Al₂RhCu [P4/mmm] by DFT-PBEsol -> DOS within ~0.2 eV of E_F 0.367 states/eV per atom, mean Fermi velocity ⟨v_F⟩ 6.864 10⁵ m/s, Drude plasma energy ħω_p averaged over directions 6.472 eV, intraband plasma energy for polarisation parallel to the basal plane 7.015 eV, ω_p ∥ c 5.218 eV, ⟨ρλ⟩ (orientational average) 9.379 10⁻¹⁶ Ω m²
CuHFCl [R3m] by PBE+D3(BJ) -> cell parameter a 3.853 Å, calculated density 2.834 g/cm^3, mean nearest-neighbour distance 1.550 Å, shortest H–neighbor distance in the first coordination shell 0.956 Å, longest H–X distance (X = first-shell neighbor) 0.956 Å
ScBiSTe₂, free-standing 2D crystal, +3% biaxial strain in its plane by DFT (r2SCAN) (remark: doubtful) -> VBM depth below vacuum 6.5 eV
BaY2FeO5 [Immm] by DFT-PBEsol -> atomic volume 13 Å³/atom
Pb3HfTi2O9 [Cmmm], at 4 GPa by DFT-PBEsol -> atomic volume 12 Å³/atom
CdPbSSe [Pmm2] by PET-OMAD-S (machine-learned potential) (remark: without LO-TO splitting) -> highest optical phonon frequency at Γ 212 cm⁻¹
HfSi₂O₆ [C2], on the lattice of TiSi2O6 by DFT (r2SCAN) -> computed E_gap 5.8 eV
Ga2AsBi [P-4m2] by rSCAN -> DOS within ~0.2 eV of E_F 0.384 states/eV per atom
CsCl-type CsBr [Pm-3m], at 3 GPa by SCAN -> computed E_gap 5.2 eV; vs measured: CsBr (CsCl type, Pm-3m) at ambient pressure: band gap = 7.3 eV (mostly low-temperature values)
Ge₃Si₃N₈ [P6̄], +3.6% biaxial strain in the (0001) plane, other dimensions held by DFT-PBE -> mean nearest-neighbour distance 1.814 Å, shortest N–neighbor distance in the first coordination shell 1.789 Å, longest N–X distance (X = first-shell neighbor) 1.930 Å
NbScLi₄N₄ [P2/m], -2% uniaxial strain along [100] by DFT-PBEsol -> atomic volume 9 Å³/atom
GaAlP2 [Pmc21] by PET-OMat-S (machine-learned potential) (remark: without LO-TO splitting) -> highest optical phonon frequency at Γ 424 cm⁻¹
NbTaLi₂O₆ [R3], +3.6% shear strain between [0001] and [1-100] by DFT-PBEsol (remark: doubtful) -> harmonic average of the effective mass of holes over crystal directions 1.764 m₀
Ge₄S₂SeTe [Pm] by GLLB-SC -> electron effective mass 0.51 m₀
Bi₂S₃ [Pnma] by PBE+D3(BJ) -> electron effective mass 0.40 m₀; vs measured: electron mass = 0.76 m_e (polycrystal, 3.4e+19 carriers per cm³, 295 K)
BiIn₃Au₈ [P6̄m2] by MACE-MPA-0 (machine-learned potential) (remark: without LO-TO splitting) -> highest optical phonon frequency at Γ 143 cm⁻¹
Sr₂N [R3̄m], on the lattice of Ca2N by revPBE -> DOS within ~0.2 eV of E_F 0.347 states/eV per atom, mean Fermi velocity ⟨v_F⟩ 4.265 10⁵ m/s
Ti₂ZrHfO₈ [Pm] by DFT-PBEsol -> electron effective mass 1.65 m₀
CSi3 [R3m] by DFT-PBEsol -> DOS at E_F 0.214 states/eV per atom, mean Fermi velocity ⟨v_F⟩ 8.109 10⁵ m/s
SnGeN₂ [Ima2], +3.6% shear strain between [001] and [100] by DFT-PBEsol -> mean nearest-neighbour distance 1.952 Å, shortest N–neighbor distance in the first coordination shell 1.831 Å, longest N–X distance (X = first-shell neighbor) 1.909 Å
HfTiO4 [I-4m2] by hybrid DFT (HSE06) -> computed direct gap E_g,dir 4.075 eV
Zn₅CdMg₂O₈ [Cm], +1% biaxial strain in the (001) plane by DFT (LDA) -> harmonic average of the effective mass of holes over crystal directions 0.753 m₀, strain energy 1.113 meV atom⁻¹, average of the two in-plane principal stresses (tension taken as positive) 1.492 GPa
W₃ZrSi₄ [Pmm2] by SCAN (remark: doubtful: it includes the strain energy of another functional's geometry) -> enthalpy of formation 0.0 eV per atom
CrMoO6, sheet, -1% biaxial strain in its plane by rSCAN (remark: doubtful) -> EA 7.6 eV